DFT (LDA) gives Sn incorporated on the Ga sublattice (Sn<sub>Ga</sub>) in Cu1 Ga1 Ir1 Pd1 (F-43m, no. 216) (substitution level 1/8) a DOS within ~0.4 eV of E<sub>F</sub> of 0.381 states/eV per atom.
DFT-HSE06 gives Hf incorporated on the In sublattice (Hf<sub>In</sub>) in chalcopyrite AgInTe<sub>2</sub> (substitution level 1/8) (remark: doubtful: the moment doesn't fit the electron count, so bands are partly filled on this k-mesh) a theoretical widest band gap in the vicinity of the Fermi level of 1.146 eV, a theoretical energy gap between occupied and unoccupied states of 0.000 eV, a total spin moment per cell of 0.750 μ_B and a largest local spin magnetic moment μ<sub>spin</sub> of 0.386 μ_B. When undoped AgInTe2 (I-42d) is measured, the band gap is 1.03 eV.
AM05 gives Nb1 Pt3 (I4/mmm, no. 139) a DOS within ~0.4 eV of E<sub>F</sub> of 0.546 states/eV per atom.
optPBE-vdW predicts that Pd incorporated on the Hf sublattice (Pd<sub>Hf</sub>) in 1T-HfTe<sub>2</sub> (substitution level 1/9) has a substitutional energy of 2.31 eV.
SevenNet-0 (machine-learned potential) predicts that GdMnSb2O8 (P2) has a V/N of 12.8 Å³ per atom.
DFT-HSE06 gives a (010)-oriented Hg1 S1 Se1 Zn1 surface (Pm, no. 6) (film thickness 14.1 Å) an ionization potential of 6.10 eV.
DFT-r2SCAN gives a (100) film of YRh2B2C (about 8 Å thick) a DOS within ~0.2 eV of E<sub>F</sub> of 0.298 states/eV per atom.
DFT-HSE06 gives Ga incorporated on the Ge sublattice (Ga<sub>Ge</sub>) (site 1 of 2) in ordered Ge<sub>0.375</sub>Si<sub>0.625</sub> (I-42m, no. 121) (substitution level 1/12) (remark: doubtful: it includes the strain energy of another functional's geometry) a substitutional energy of 0.81 eV.
DFT-HSE06 gives a neutral W vacancy (V<sub>W</sub>) in In1 O8 Sc1 W2 (P-3m1, no. 164) (36-atom host supercell, chemical potentials taken from the elemental phases) an E<sub>form</sub> of 3.54 eV.
DFT-r2SCAN predicts that Ir1 Mg1 Na2 O4 (P2/m, no. 10) has a DOS within ~0.4 eV of E<sub>F</sub> of 0.310 states/eV per atom, a spin polarization near the Fermi level of -70.57 % and a largest local spin magnetic moment μ<sub>spin</sub> of 0.532 μ_B.
r²SCAN+D3(BJ) gives As1 Br6 La6 Sb2 (P-31m, no. 162) a V/N of 34.0 Å³ per atom.
vdW-DF3-opt1 predicts that Cd2 Ga1 Mg1 (Cmcm, no. 63) (remark: doubtful: it includes the strain energy of another functional's geometry) has a formation energy of -0.04 eV/atom.
DFT-r2SCAN gives SrAgSi (I-4m2) a unit cell dimension a of 4.452 angstrom and a c lattice constant of 15.21 angstrom.
BEEF-vdW gives Cd incorporated on the In sublattice (Cd<sub>In</sub>) in In1 O6 Sc1 Zn3 (R3m, no. 160) (substitution level 1/4) a total spin moment per cell of 0.984 μ_B and a largest local spin magnetic moment μ<sub>spin</sub> of 0.119 μ_B.
mBJ gives Ca6HfO8 (Fm-3m) a directional harmonic mean hole mass ⟨1/m<sub>h</sub>*⟩⁻¹ of 1.957 m_0.
r²SCAN+rVV10 predicts that a (001)-oriented C1 K1 N1 surface (Pmmn, no. 59) (film thickness 5.3 Å) (remark: doubtful: it includes the strain energy of another functional's geometry) has a γ<sub>surf</sub> of 0.34 J m⁻².
GFN1-xTB (tight binding) gives Mo3 S6 Se2 Sn1 (P3m1, no. 156) a DOS within ~0.4 eV of E<sub>F</sub> of 0.120 states/eV per atom.
PET-OMat-S+D3(BJ) (machine-learned potential) predicts that Br1 Cl3 I4 Zr4 (P1, no. 1) has a K<sub>0</sub> of 28 GPa.
DFT-PBEsol predicts that the (010) surface of ScHfGe4 (Amm2) (7.6 Å film) has a vacuum work function of 4.45 eV.
DFT (LDA) predicts that Nb4 Ru5 Zn1 (P4/mmm, no. 123) (remark: doubtful: it includes the strain energy of another functional's geometry) has a formation energy of -0.21 eV/atom.
r²SCAN+rVV10 gives a neutral Pd-on-Fe antisite (site 1 of 4) in Fe15Pd (Pm-3m) (32-atom cell, Fe-rich) an E<sub>form</sub> of 0.45 eV.
HSE06+D3(BJ) gives As incorporated on the Te sublattice (As<sub>Te</sub>) (site 2 of 3) in Hf1 Pt3 Se5 Te3 (P3m1, no. 156) (substitution level 1/9) (remark: doubtful: it includes the strain energy of another functional's geometry) a substitutional energy of 0.64 eV.
MS1 predicts that W substituting for Ta (site 1 of 2) in Ta2TiSiC4 (P3m1) (1 in 8) has a DOS within ~0.4 eV of E<sub>F</sub> of 0.392 states/eV per atom.
HISS predicts that a film with its surfaces parallel to the (100) planes of Al2 Ba3 Sn2 (roughly 11 angstroms thick) has a DOS within ~0.2 eV of E<sub>F</sub> of 0.662 states/eV per atom.